When YNiBi (F-43m) is measured, a = 6.41 Å (half-Heusler (MgAgAs type), single crystal, X-ray diffraction). Within DFT (PBEsol), half-Heusler YNiBi [F-43m] is found to have a lattice parameter a of 6.391 Å, a mass density of 9.073 g cm⁻³, a mean distance to the closest neighbouring atom of 2.767 Å and a shortest interatomic distance d_min of 2.767 Å. Within r²SCAN+D3(BJ), ordered W0.25Mo0.75Se2 [#187] is found to have a lattice parameter a of 3.301 Å and a unit cell dimension c of 26.04 Å. Within PBE+D3(BJ), indium monosulfide [#160] is found to have a lattice parameter a of 3.880 Å and a unit cell dimension c of 24.09 Å. Arsenic incorporated on the sulfur sublattice (As_S) in hexagonal gallium(II) sulfide (1 out of 16) was studied in r²SCAN+D3(BJ), where its lattice parameter a equals 3.609 Å, its unit cell dimension c equals 15.31 Å, its mean distance between the dopant and its 3 nearest neighbours equals 2.364 Å and its ΔV_atom/V_atom equals 0.435 %. Within DFT (PBE), bromine incorporated on the sulfur sublattice (Br_S) in a sheet of germanium monosulfide (1 out of 16) is found to have a lattice parameter a of 3.657 Å, a b lattice parameter of 4.448 Å, an out-of-plane distance between the outermost atoms of 3.876 Å, a mean distance between the dopant and its 3 nearest neighbours of 2.882 Å and a ΔA_atom/A_atom of 0.394 %. Within DFT (PBEsol), cadmium incorporated on the copper sublattice (Cd_Cu) in LiCuBr2 [#31] (Cd doping level: 25%) is found to have a lattice parameter a of 4.065 Å, a unit cell dimension c of 6.779 Å and a mean distance between the dopant and its 4 nearest neighbours of 2.859 Å. A (100) film of NbWGe2Si2 (about 12 Å thick (on the ordered crystal's own axes)) was studied in DFT (PBEsol), where its lattice parameter a equals 3.281 Å, its b lattice parameter equals 6.580 Å, its mean distance to the closest neighbouring atom equals 2.600 Å and its out-of-plane distance between the outermost atoms equals 10.89 Å. In the lab, K2OsBr6 (Fm-3m) shows a = 10.3 Å (K2PtCl6 type). Within DFT (r2SCAN), antifluorite potassium hexabromoosmate(IV) is found to have a lattice parameter a of 10.35 Å. Within DFT (PBEsol), a slab model of the (110) surface of indium(III) phosphide (ca. 10 Å thick) is found to have a lattice parameter a of 4.150 Å, a b lattice parameter of 5.869 Å, a mean distance to the closest neighbouring atom of 2.526 Å and an out-of-plane distance between the outermost atoms of 8.777 Å. Within DFT (PBEsol), a slab model of the (001) surface of PbBi (ca. 13 Å thick) is found to have a lattice parameter a of 4.532 Å, a mean distance to the closest neighbouring atom of 3.124 Å and an out-of-plane distance between the outermost atoms of 10.68 Å. Within DFT (PBEsol), carbon incorporated on the nitrogen sublattice (C_N) (next to 6 In) in ordered Sc0.5In0.5N [#166] (C doping level: 25%) is found to have a lattice parameter a of 3.232 Å, a unit cell dimension c of 32.23 Å, a mean distance between the dopant and its 6 nearest neighbours of 2.374 Å and a ΔV_atom/V_atom of 2.281 %. Within DFT (PBEsol), ordered Mg0.5Zn0.5O [#115] is found to have a lattice parameter a of 3.248 Å, a unit cell dimension c of 4.482 Å, a mass density of 4.274 g cm⁻³, a mean distance to the closest neighbouring atom of 1.971 Å and an average bond length from Zn to its 4 closest atoms of 1.978 Å. Within DFT (PBEsol), ordered Hf0.75Zr0.25O2 [#10] is found to have a lattice parameter a of 4.822 Å, a b lattice parameter of 3.209 Å and a unit cell dimension c of 9.644 Å. Copper incorporated on the tantalum sublattice (Cu_Ta) in cubic Laves phase Be2Ta (1 out of 8) was studied in DFT (r2SCAN), where its lattice parameter a equals 6.448 Å, its mean distance between the dopant and its 16 nearest neighbours equals 2.714 Å and its ΔV_atom/V_atom equals -2.808 %. Rhodium at a substitutional site (Rh_Ru) in fcc ruthenium metal (1 out of 27) was studied in DFT (PBEsol), where its lattice parameter a equals 3.768 Å, its mean distance between the dopant and its 12 nearest neighbours equals 2.675 Å and its ΔV_atom/V_atom equals 0.022 %. GeSiO4 [Pmmm] was studied in DFT (PBE), where its lattice parameter a equals 2.799 Å, its b lattice parameter equals 6.166 Å, its unit cell dimension c equals 6.183 Å, its mass density equals 5.126 g cm⁻³, its mean distance to the closest neighbouring atom equals 1.831 Å and its average bond length from Ge to its 6 closest atoms equals 1.881 Å. As measured, BeBr2 (Ibam) has a = 5.569, b = 10.405, c = 5.543 Å (diffraction, on the paper's own axes). Within PBE+D3(BJ), beryllium bromide [#72] is found to have a lattice parameter a of 5.521 Å, a b lattice parameter of 10.45 Å and a unit cell dimension c of 5.502 Å. Within rev-vdW-DF2, chlorine incorporated on the tellurium sublattice (Cl_Te) in ordered MoSSe0.5Te0.5 [#156] (1 out of 4) is found to have a lattice parameter a of 3.259 Å, a unit cell dimension c of 12.98 Å, a mean distance between the dopant and its 3 nearest neighbours of 2.489 Å and a ΔV_atom/V_atom of -1.681 %. Within DFT (r2SCAN), lithium incorporated on the zinc sublattice (Li_Zn) in ordered Mg0.75Zn0.25O [#221] (1 out of 4) is found to have a lattice parameter a of 4.199 Å, a mean distance between the dopant and its 6 nearest neighbours of 2.137 Å and a ΔV_atom/V_atom of -1.394 %. Ge2Si5 [#166] was studied in DFT (PBEsol), where its lattice parameter a equals 3.887 Å and its unit cell dimension c equals 66.55 Å. Within DFT (PBEsol), aluminum incorporated on the silicon sublattice (Al_Si) (next to 3 Ge and 1 Si) in ordered Si0.5Ge0.5 [#160] (+2.4% equibiaxial strain in (0001) ∥ cubic {111}, replacing 1 in every 16) is found to have a lattice parameter a of 8.044 Å, a unit cell dimension c of 9.561 Å, a mean distance between the dopant and its 4 nearest neighbours of 2.478 Å and a ΔV_atom/V_atom of 0.251 %. BiSbTe3 [R3m] was studied in PBE+D3(BJ), where its lattice parameter a equals 4.328 Å, its unit cell dimension c equals 30.10 Å, its mass density equals 7.278 g cm⁻³, its mean distance to the closest neighbouring atom equals 3.062 Å and its average bond length from Te to its 3 closest atoms equals 3.079 Å. Silicon incorporated on the gallium sublattice (Si_Ga) in GaAlO3 [#148] (Si doping level: 25%) was studied in DFT (PBEsol), where its lattice parameter a equals 4.902 Å, its unit cell dimension c equals 13.07 Å, its mean distance between the dopant and its 6 nearest neighbours equals 1.832 Å and its ΔV_atom/V_atom equals -0.754 %. Within DFT (PBE), Co substituting for Cu (site 2 of 2) in KCu2VSe4 [Ama2] (25% Co) is found to have a lattice parameter a of 7.762 Å, a b lattice parameter of 18.85 Å, a unit cell dimension c of 5.588 Å, a mean distance between the dopant and its 4 nearest neighbours of 2.354 Å and a ΔV_atom/V_atom of -0.677 %. B substituting for C (site 2 of 2) in 4H-SiC [P63mc] (1 in 16) was studied in DFT (PBE), where its lattice parameter a equals 3.102 Å, its unit cell dimension c equals 10.21 Å, its mean distance between the dopant and its 4 nearest neighbours equals 1.954 Å and its ΔV_atom/V_atom equals 1.371 %. Within DFT (PBEsol), WGeSi [#12] is found to have a lattice parameter a of 8.639 Å, a b lattice parameter of 3.258 Å, a unit cell dimension c of 6.520 Å, a mass density of 11.12 g cm⁻³, a mean distance to the closest neighbouring atom of 2.635 Å and a conventional-cell β of 112.1 °. Magnesium incorporated on the zinc sublattice (Mg_Zn) in ordered ZnSe0.25S0.75 [#215] (1 out of 16) was studied in DFT (PBEsol), where its lattice parameter a equals 5.446 Å, its mean distance between the dopant and its 4 nearest neighbours equals 2.448 Å and its ΔV_atom/V_atom equals 0.975 %. Within DFT (PBEsol), zirconium incorporated on the yttrium sublattice (Zr_Y) in YScN2 [#12] (1 out of 8) is found to have a lattice parameter a of 10.89 Å, a b lattice parameter of 3.288 Å, a unit cell dimension c of 5.702 Å, a mean distance between the dopant and its 6 nearest neighbours of 2.264 Å and a ΔV_atom/V_atom of -1.580 %. Ta2NbN3 [#189] was studied in DFT (PBEsol), where its lattice parameter a equals 5.186 Å, its unit cell dimension c equals 2.892 Å, its mass density equals 12.24 g cm⁻³, its mean distance to the closest neighbouring atom equals 2.082 Å and its shortest interatomic distance d_min equals 2.046 Å. YSc3B8 [#191] was studied in DFT (r2SCAN), where its lattice parameter a equals 6.373 Å and its unit cell dimension c equals 3.629 Å. ScAlO3 [R3c] was studied in DFT (PBEsol), where its lattice parameter a equals 5.070 Å and its unit cell dimension c equals 13.14 Å. Zirconium incorporated on the titanium sublattice (Zr_Ti) in FeB-type titanium monosilicide [#62] (1 out of 16) was studied in DFT (PBE), where its lattice parameter a equals 6.574 Å, its b lattice parameter equals 3.654 Å, its unit cell dimension c equals 5.032 Å, its mean distance between the dopant and its 7 nearest neighbours equals 2.694 Å and its ΔV_atom/V_atom equals 1.337 %.